C14 HfAl2: theory against experiment

Lattice constant a. Calculations give 5.166 Å with LDA, 5.24 Å with optB88-vdW, 5.263 Å with B3LYP, 5.226 Å with r²SCAN, 5.209 Å with GGA-PBEsol, 5.208 Å with SCAN, 5.181 Å with revPBE+D3, 5.213 Å with AM05, 5.215 Å with revTPSS, 5.221 Å with r2SCAN+D4, 5.236 Å with PBE0, 5.254 Å with GGA-PBE, 5.243 Å with HSE and 5.223 Å with vdW-DF-cx. Experiment gives 5.241 Å (powder X-ray diffraction).

Lattice constant c. Calculations give 8.634 Å with r2SCANh, 8.705 Å with GGA-PBE, 8.678 Å with PBE0, 8.615 Å with HSEsol, 8.546 Å with LDA, 8.624 Å with AM05, 8.652 Å with r²SCAN, 8.625 Å with r2SCAN+D4, 8.636 Å with MS2, 8.642 Å with SCAN, 8.615 Å with HSE, 8.535 Å with HSE06+D3, 8.64 Å with GGA-PBEsol and 8.603 Å with r2SCAN+D3. Experiment gives 8.651 Å (Zn2Mg type).

Density. Calculations give 7.53 g/cm³ with r²SCAN, 7.58 g/cm³ with r2SCAN+rVV10, 7.604 g/cm³ with GGA-PBEsol and 7.417 g/cm³ with GGA-PBE. Experiment gives 7.532 g/cm³ (X-ray).